At the PBEsol level, Ti2Ru3AgAl2 [I-4m2] shows a ρ(300 K) of 29.2 μΩ·cm.
At the r2SCAN level, Pd₄SnBi [F-43m] (remark: without LO-TO splitting) shows a highest-frequency Γ mode without LO–TO splitting of 272 cm-1.
According to TM, TiMoSi₂ [Pmn2₁] has a formation energy from the elements of -0.66 eV atom⁻¹.
At the r2SCAN level, SnPb₃Se₂Te₂ [R3m] (remark: doubtful) shows a reciprocal of the direction-averaged inverse hole effective mass of 0.101 m_0.
At the r2SCAN level, Hf2GeN4 [I-42d] (+1.2% uniaxial strain along [001]) shows a lattice parameter along the a axis of 7.318 Å, a c-axis lattice parameter of 6.701 Å, a ρ of 8.988 g/cc, a mean nearest-neighbour distance of 1.917 Å, a d_min(N–first shell) of 1.856 Å and a d_max from N to its first coordination shell of 2.172 Å.
At the HSE06 level, GeO₂ [P2₁/c] (remark: doubtful: two programs disagree under PBEsol) shows a c-axis lattice parameter of 10.34 Å.
In experiments on unstrained Ti2N (P42/mnm), the volume is 12.37 Å³/atom (diffraction). According to r2SCAN, anti-rutile Ti₂N (ε_[110] = +1.5%, uniaxial) has a mean atomic volume of 12.4 Å3/atom.
At the HSE06 level, Hg4BeS4Te [Imm2] shows a formation energy from the elements of -0.33 eV atom⁻¹.